compound  space group  theory  volume [Å³/atom]  expt.
ordered Mg0.5Zn0.5H2O2  P2/m, no. 10  DFT (LDA)  7.3  -
SiGe  C2/m  DFT-PBEsol  21.3  -
Sn3PbS4  Pm-3m, no. 221  r²SCAN+SOC  24.9  -
Ni6CuIn5  Pmm2, no. 25  DFT-PBEsol  16.1  -
MoReS4  C2/m  rev-vdW-DF2  17.6  -
defect chalcopyrite CdIn2Te4  -  DFT-PBE  37.2  volume = 34.10 Å³/atom (diffraction)
ordered Si0.25Ge0.75O2  C2, no. 5  DFT-PBE  15.6  -
Ti3NbCo8  P-4m2, no. 115  DFT-PBEsol  11.9  -